{"compound": "tetragonal Al4Ni2PtCo", "space_group": "I4/mmm", "system": "(001)-plane biaxial strain: -1.5%", "method": "PBE", "ε_zz (z normal to the (001) plane) [%]": 2.302}
{"compound": "hexagonal cuprous bromide", "space_group": "P6_3/mmc", "method": "LDA", "atomic volume [A^3/atom]": 20, "measured": "CuBr (F-43m): volume = 23.03 Å³/atom (diffraction)"}